{"formula": "NbW6", "sg": "Fmmm", "case": "+0.5% uniaxial strain along [001]", "xc": "GFN1-xTB (tight binding)", "E(ε) − E(0) [meV/atom]": 0.529, "uniaxial stress (tension positive) [GPa]": 1.817}
{"formula": "SbScSeTe2", "case": "2D sheet", "xc": "GGA-PBE", "mean nearest-neighbour (NN) spacing [Å]": 2.907, "thickness d from the bottommost to the topmost atom [Å]": 6.893, "cell parameter a [Å]": 4.138, "mean distance between the scandium site and the 6 closest atoms [Å]": 2.877}
{"formula": "InAlS3", "sg": "R32", "xc": "PBE+D3", "calculated electronic band gap [eV]": 1.4}
{"formula": "Ti3V3Al2C4", "sg": "P3m1", "xc": "GGA-PBE", "density [g/cm3]": 4.651, "mean nearest-neighbour (NN) spacing [Å]": 2.183, "cell parameter a [Å]": 3.009, "cell length c [Å]": 18.14, "mean first-shell distance at the V site [Å]": 2.065}
{"formula": "anatase-type ZrO2", "sg": "I41/amd", "xc": "rigid-ion Morse (force field)", "isotropic shear modulus μ (Hill approximation) [GPa]": 69.06, "Hill-averaged Young's modulus [GPa]": 185.9, "elastic stiffness c11 [GPa]": 532.7, "elastic stiffness c12 [GPa]": 77.28, "elastic stiffness c13 [GPa]": 120.1, "elastic stiffness c33 [GPa]": 228.0, "measured": "ZrO2 (monoclinic, P21/c): shear modulus = 97 GPa (polycrystal, extrapolated to zero porosity); ZrO2 (phase not stated): Young's modulus = 190 GPa (298 K)"}
{"formula": "P", "sg": "Cmce", "xc": "PBE+D3(BJ)", "V/N [A^3/atom]": 18, "measured": "volume = 19.03 Å³/atom (293 K, diffraction)"}
{"formula": "Ga2AlN3", "sg": "P-3m1", "case": "at 8 GPa", "xc": "HSE06@PBE", "calculated min. direct gap [eV]": 3.964, "measured": "Ga2AlN3 (alloy, P63mc): band gap = 4.09 eV (film, photoluminescence peak)"}
{"formula": "chalcopyrite CuBS2", "xc": "GGA-PBE", "V/N [A^3/atom]": 14}
{"formula": "huntite-type LaFe3B4O12", "case": "+1.5% biaxial strain in the (0001) plane, other dimensions held", "xc": "rSCAN", "remark": "not the ground state; doubtful", "m_e* [m_e]": 7.33}
{"formula": "CdZnSn2O6", "sg": "R3", "case": "+0.5% biaxial strain in the (0001) plane", "xc": "GGA-PBEsol", "(0001) out-of-plane strain [%]": -0.503}
{"formula": "Li2TaNbO6", "sg": "R3", "case": "+1% uniaxial strain along [0001]", "xc": "GLLB-SC", "calculated electronic band gap [eV]": 6.0}
{"formula": "Ga2AlNAs2", "sg": "Imm2", "xc": "GGA-PBE", "DOS near E_F (about ±0.2 eV) [states/eV per atom]": 0.026}
{"formula": "Hf2CN", "sg": "P4/mmm", "xc": "GGA-PBE", "bulk elastic modulus [GPa]": 251}
{"formula": "C36 Laves phase NbCo2", "case": "at 5 GPa", "xc": "GGA-PBEsol", "V/N [A^3/atom]": 12, "measured": "NbCo2 (Fd-3m) at ambient pressure: volume = 12.95 Å³/atom (diffraction)"}
{"formula": "NbPt3", "sg": "Pm-3m", "xc": "MACE-MPA-0 (machine-learned potential)", "V/N [A^3/atom]": 16, "measured": "NbPt3 (P21/m): volume = 15.35 Å³/atom (diffraction)"}
{"formula": "Nb4AsP3", "sg": "C2", "xc": "r²SCAN", "remark": "doubtful", "DOS near E_F (about ±0.2 eV) [states/eV per atom]": 0.108}
{"formula": "AlH3", "sg": "R-3c", "case": "-2% uniaxial strain along [0001]", "xc": "r²SCAN", "V/N [A^3/atom]": 8, "measured": "unstrained AlH3 (Pnnm): volume = 9.52 Å³/atom (293 K, diffraction)"}
{"formula": "3R-ScCuO2", "case": "at 6 GPa", "xc": "GGA-PBEsol", "calculated electronic band gap [eV]": 2.2, "measured": "ScCuO2 (3-layer polytype, R-3m) at ambient pressure: optical gap = 3.88 eV (powder, UV-vis absorption spectra)"}
{"formula": "rock-salt TiN", "sg": "Fm-3m", "xc": "r²SCAN", "DOS near E_F (about ±0.2 eV) [states/eV per atom]": 0.405, "mean carrier speed at the Fermi energy [10⁵ m/s]": 7.416}
{"formula": "InGaS3", "sg": "R3c", "case": "-3% biaxial strain in the (0001) plane", "xc": "r²SCAN", "lowest zone-center optical phonon frequency (negative if imaginary) [1/cm]": 65.25}
{"formula": "cubic ZnSe", "case": "-4.5% biaxial strain in the (001) plane", "xc": "GGA-PBE", "remark": "doubtful", "relative permittivity ε_r (electronic contribution, averaged over directions)": 7.409, "mean long-wavelength refractive index": 2.722, "measured": "unstrained ZnSe (F-43m): electronic permittivity = 5.9, refractive index = 2.4 (infrared)"}
{"formula": "Mg2Zn2SeTe3", "sg": "Fmm2", "xc": "r²SCAN", "V/N [A^3/atom]": 29}
{"formula": "Mo3WSe8", "sg": "Pmm2", "case": "-1.5% biaxial strain in the (010) plane", "xc": "CHGNet 0.3.0+D3(BJ) (machine-learned potential)", "V/N [A^3/atom]": 19}
{"formula": "Rb2PbCdBr6", "sg": "P4/mmm", "case": "at 1.5 GPa", "xc": "TPSS", "calculated min. direct gap [eV]": 2.065}